Q: What does MACE-MPA-0 (machine-learned potential) give for monoclinic PdPtSi2 (P21/m, #11) (-2% (100) biaxial strain)?
A: The strain energy is 10.72 meV per atom and the mean biaxial stress (tension positive) is -5.891 GPa.

Q: What does PBEsol give for YRu (Pm-3m)?
A: The N(E) within ~0.2 eV of EF is 0.896 states/eV per atom and the average band velocity magnitude at EF is 5.419 10⁵ m/s.

Q: What does r2SCAN give for orthorhombic SnGaZnAs3 (Imm2, #44)?
A: The V/N is 24.5 Å³/atom.

As measured, unstrained Ba2In2O5 (Ima2) has a volume of 16.97 Å³/atom (diffraction).
Q: What does PBEsol give for Ba2In2O5 (Ima2) (-0.5% biaxial strain in the (001) plane)?
A: The V/N is 16.8 Å³/atom.

Q: What does HSE03 give for Ni2AgCu5 (C2/m)?
A: The N(E) within ~0.2 eV of EF is 0.261 states/eV per atom, the spin polarisation in the vicinity of the Fermi level is -18.21 % and the maximum local spin moment is 0.877 μB.

Task: estimate the HSE06 result for rhombohedral ZrNa2SeO6 (R-3, #148) (+2% biaxial strain in (0001), no Poisson relaxation).
Answer: calculated band gap Eg 3.44 eV

Q: What does PET-OMat-S (machine-learned potential) give for tetragonal ScRhGeAl4 (P4/mmm, #123)?
A: The enthalpy of formation is -0.59 eV/atom.

Experiment gives unstrained SiC (4H, P63mc) a hole mass of 1 m_e (density-of-states).
Task: estimate the HSE06 result for 87R-silicon carbide (+2.4% biaxial strain in (0001), no Poisson relaxation) (remark: doubtful: the result may have an error that comes from the set-up or the analysis).
Answer: hole effective mass (harmonic mean over directions) 0.558 m_0

Task: estimate the PBEsol result for NbWCo3 (Cc).
Answer: average distance from the Nb site to its 6 nearest neighbors 2.514 angstrom

Q: What does rVV10 give for C6H2F4O2 (P21/c) (+2% biaxial strain in the (010) plane)?
A: The strain energy is 0.975 meV per atom and the mean biaxial stress (tension positive) is 0.736 GPa.

Task: estimate the PET-OMat-S (machine-learned potential) result for rhombohedral Ga7P2Bi2Sb3 (R3m, #160).
Answer: V/N 28.3 Å³/atom

Task: estimate the r2SCAN result for La9Co2NiBi3 (P-3m1) (-2.4% uniaxial strain along [1-100]).
Answer: lattice parameter along the a axis 7.455 angstrom, unit-cell parameter c 9.321 angstrom, density ρ 7.463 g/cm³, average nearest-neighbor distance 2.843 angstrom, minimum first-shell distance around Co 2.493 angstrom and longest Co–neighbour distance in the first coordination sphere 2.702 angstrom